Computed values

Q: What does PBEsol give for Zr substituting for Ta in TaSi2 (space group Fddd) (25% Zr)?
A: The density of states within about 0.4 eV of the Fermi level is 0.311 states/eV per atom.

Task: estimate the MACE-MPA-0+D3(BJ) (machine-learned potential) result for monoclinic BiSb$_{3}$Te$_{6}$ (space group Cm).
Answer: volume 32.2 Å³ per atom

Task: estimate the vdW-DF-cx result for tetragonal Al$_{2}$AsN (space group P4/mmm) (remark: doubtful).
Answer: density of states within about 0.4 eV of the Fermi level 0.160 states/eV per atom

Task: estimate the PBE result for a (11-20)-oriented surface of rhombohedral CaZrNP (space group R3m) (slab thickness = 3.5 Å).
Answer: ionization potential 4.43 eV

Q: What does PBE give for Lu2Si2O7 (space group C2/m)?
A: The shortest distance between two atoms is 1.638 Å.

Task: estimate the WC result for trigonal V-Al-Bi compound VAlBi (space group P3$_{1}$12).
Answer: net moment 0.21 μB per atom

Task: estimate the PBE+D3 result for orthorhombic CsBC$_{7}$ (space group Amm2).
Answer: energy of formation -0.19 eV per atom

Task: estimate the PBE result for the (11-20) surface of ScGaMgO4 (space group R3m) (6.7 Å film).
Answer: ionization potential 5.86 eV

Task: estimate the PBE result for a (100)-oriented surface of β-Ga$_{2}$O$_{3}$ (slab thickness = 17.9 Å) (remark: doubtful: it includes the strain energy of another functional's geometry).
Answer: surface energy 0.43 J/m²

Task: estimate the PBEsol result for monoclinic SnGe$_{2}$C$_{3}$ (space group Cc).
Answer: theoretical widest gap near the Fermi level 1.343 eV and theoretical gap between filled and empty levels 1.343 eV

Task: estimate the PBEsol result for a (10-10)-oriented surface of cinnabar-type HgSe (space group P3$_{1}$21) (slab thickness = 6.2 Å).
Answer: theoretical band gap 0.75 eV
Experimentally, bulk HgSe (F-43m) has a band gap of 0.0 eV (zero-gap material).

Task: estimate the rev-vdW-DF2 result for trigonal Sn$_{3}$SiGeC$_{3}$ (space group P3m1).
Answer: volume 17.2 Å³ per atom

Task: estimate the r2SCAN+rVV10 result for rhombohedral C (space group R-3m).
Answer: volume 8.9 Å³ per atom
When C (Fd-3m) is measured, the volume is 5.67 Å³/atom (303 K, diffraction).

Task: estimate the LDA result for a neutral S antisite on the Mo site in hexagonal titanium molybdenum sulfide (TiMoS$_{4}$) (space group P-6m2) (24-atom simulation cell, with respect to the elemental phases) (remark: doubtful: it includes the strain energy of another functional's geometry).
Answer: defect formation energy 5.40 eV

Task: estimate the PET-OMAD-S+D3(BJ) (machine-learned potential) result for monoclinic ordered WS$_{1.5}$Se$_{0.5}$ (space group Cm).
Answer: volume 17.1 Å³ per atom

Q: What does PBEsol give for monoclinic Ti$_{2}$AlSi$_{2}$Ge (space group C2)?
A: The density of states within about 0.4 eV of the Fermi level is 0.550 states/eV per atom and the energy of mixing from TiSiGe and TiAlSi in the Fdd2 structure is -8.234 meV/atom.

Task: estimate the PBEsol result for wulfenite (PbMoO4) (space group I41/a).
Answer: hole mass (harmonic mean over directions) 1.313 m_e

Q: What does rSCAN give for orthorhombic ZnIn$_{2}$Te$_{2}$Se$_{2}$ (space group Fmm2)?
A: The hole mass (harmonic mean over directions) is 0.253 m_e.

Q: What does PBEsol give for the (11-20) surface of alpha-MnTe (space group P63/mmc) (8.4 Å film) (remark: not the ground state)?
A: The density of states within about 0.4 eV of the Fermi level is 0.747 states/eV per atom, the spin polarisation near the Fermi level is 8.09 % and the largest spin moment on one atom is 3.882 μB.

Q: What does HSEsol give for hexagonal indium manganese iron oxide (In$_{2}$MnFeO$_{6}$) (space group P-6m2) (remark: not the ground state)?
A: The largest spin moment on one atom is 3.957 μB.

Task: estimate the PET-OMAD-S (machine-learned potential) result for monoclinic ordered Ge$_{0.5}$Sn$_{1.5}$SiN$_{4}$ (space group Pm).
Answer: volume 13.7 Å³ per atom

Q: What does PBEsol give for orthorhombic tantalum vanadium carbide (Ta$_{3}$V$_{2}$C$_{5}$) (space group Immm)?
A: The density of states within about 0.2 eV of the Fermi level is 0.436 states/eV per atom.

Q: What does MACE-MPA-0+D3(BJ) (machine-learned potential) give for a two-dimensional (2D) nanosheet of berndtite (SnS$_{2}$) (space group P-3m1) (2L)?
A: The cleavage energy is 0.33 J/m².

Task: estimate the PBE+D3(BJ) result for a (110)-oriented surface of cubic Na-Tl compound NaTl (space group Pm-3m) (slab thickness = 10.9 Å).
Answer: density of states within about 0.2 eV of the Fermi level 0.552 states/eV per atom

Task: estimate the PBEsol result for the (100) surface of Pt3Se4Te2 (space group C2/m) (13.4 Å film).
Answer: theoretical band gap 0.00 eV

Task: estimate the r2SCAN+rVV10 result for Ag substituting for Fe in CdI2-type FeBr2 (space group P-3m1) (25% Ag).
Answer: density of states within about 0.4 eV of the Fermi level 0.624 states/eV per atom, spin polarisation near the Fermi level -86.70 %, net spin moment of the cell 13.01 μB and largest spin moment on one atom 3.723 μB

Task: estimate the r2SCAN+rVV10 result for a Pb-on-Al substitution in tetragonal barium aluminum tantalum oxide (Ba$_{2}$AlTaO$_{6}$) (space group P4/mmm) (site fraction 1/4).
Answer: theoretical gap between filled and empty levels 0.172 eV

Q: What does PBE give for orthorhombic Mg-Ag compound MgAg$_{3}$ (space group Cmmm)?
A: The density of states within about 0.4 eV of the Fermi level is 0.289 states/eV per atom.

Q: What does PBE give for a (0001)-oriented surface of rhombohedral ordered W$_{0.75}$Mo$_{0.25}$ (space group R-3m) (slab thickness = 3.7 Å)?
A: The surface energy is 3.37 J/m².

Q: What does r2SCAN+D3(BJ) give for a neutral Al antisite on the As site in tetragonal ordered AlP$_{0.8}$As$_{0.2}$ (space group I-4) (40-atom simulation cell, with respect to the elemental phases) (remark: doubtful: it includes the strain energy of another functional's geometry)?
A: The defect formation energy is 4.35 eV.

Q: What does HSE06 give for a (11-20)-oriented surface of trigonal ordered Sn$_{0.25}$Si$_{0.75}$ (space group P3m1) (H-terminated 6.1 Å slab)?
A: The electron affinity is 2.85 eV.

Task: estimate the PBEsol+D3(BJ) result for a neutral Te-site vacancy (site 5 of 6) in a sheet of Bi$_{3}$SbTe$_{6}$ (20-atom simulation cell, with respect to the elemental phases) (remark: doubtful: it includes the strain energy of another functional's geometry).
Answer: defect formation energy 1.39 eV